Zn2GeSe4 (I-42m)
functional: r2SCAN
remark: without LO-TO splitting
highest optical phonon frequency at Γ: 277 cm⁻¹

B2CaO4 (Pbcn, no. 60)
functional: r²SCANh, of the electrons alone, at long wavelengths
optical anisotropy Δn: 0.123
index of refraction (n): 1.631

half-Heusler MgPdSb(110) surface
functional: r2SCAN
surface energy γ: 0.96 J m-2

Cu2MgS3SiTe (Cm, no. 8)
functional: r2SCAN
volume: 20.5 Å3/atom

KRh4Sb12(100) surface (Im-3, no. 204)
functional: r2SCAN
surface energy γ: 0.74 J m-2

CdOZr3 (Cmcm, no. 63)
functional: r2SCAN
ratio of the two largest principal plasma energies (smaller/larger): 0.55
flat-surface absorptance averaged over the solar spectrum: 45 %
daylight transmittance at a film thickness of 200 nm: 0.00 %
Q_LSP (−ε′/ε″) at 555 nm: 0.02
555 nm reflectivity: 55 %
absolute reflectance anisotropy between polarizations at 555 nm: 7 points

BiCa2MnO6 (P21/c, no. 14)
functional: HSE06
computed minimum direct band gap: 0.98 eV
computed band gap in the presence of spin-orbit coupling: 0.96 eV

AgCsTe3Zr (P21/m, no. 11)
functional: r²SCAN+rVV10
LTC in the direction of easiest heat flow at 300 K from the phonon Boltzmann equation at the r2SCAN level: 1.54 W m-1 K-1

IrSi (P213), (100) surface
functional: r2SCAN
surface energy γ: 1.43 J m-2

kappa-Ga2O3
functional: r²SCAN, of the electrons alone, at long wavelengths
optical anisotropy Δn: 0.026
index of refraction (n): 1.971
measured: Ga2O3 (Pna21): refractive index = 1.98 (film, 273 nm, at 633 nm, spectroscopic ellipsometry)

Al9Ca5 (R-3m, no. 166)
functional: r2SCAN
modulus of rigidity: 36 GPa
elastic modulus (E): 88 GPa

HgMgSe4Zn2 (I-42m, no. 121), temperature: 300, mass of: Hg, mass: 112.4
functional: Boltzmann equation in r²SCAN+rVV10, with Hg's mass set to 112.4
average lattice thermal conductivity at 300 K (BTE, r2SCAN) with the atomic mass of one element changed: 2.90 W m-1 K-1
lattice thermal conductivity along the most conductive direction at 300 K (BTE, r2SCAN, atomic mass of one element changed): 3.13 W m-1 K-1
r2SCAN BTE phonon thermal conductivity κ_ph in the direction of poorest heat conduction at 300 K, with one element assigned a different mass: 2.43 W m-1 K-1
κ_L,max/κ_L,min at 300 K (r²SCAN, BTE, mass of one element modified): 1.29
isotopically pure average lattice thermal conductivity at 300 K (r2SCAN, BTE, one element's mass changed): 2.95 W m-1 K-1
mean relative phonon linewidth at 300 K (BTE, r2SCAN, one element's mass changed): 2.04 %

Au4CeZn2 (I4/mmm, no. 139)
functional: r2SCAN
remark: the magnetic order is undecided
maximum local magnetic moment: 0.94 μ_B
net magnetization: 0.00 T
magnitude of the spin polarization at the Fermi level: 0.00 %
energetic preference for ferromagnetism over the lowest-lying alternative ordering: -1 meV per magnetic atom

2H-NbSe2 (P63/mmc, no. 194)
functional: r2SCAN
modulus of rigidity: 19 GPa
elastic modulus (E): 49 GPa

Er11Ir4Tl9 (Cmmm, no. 65)
functional: r2SCAN
remark: 4f levels left out
computed VBM–CBM gap: 0.00 eV

Mn6SmSn6(20-21) surface (P6/mmm, no. 191)
functional: r2SCAN
surface energy γ: 0.93 J m-2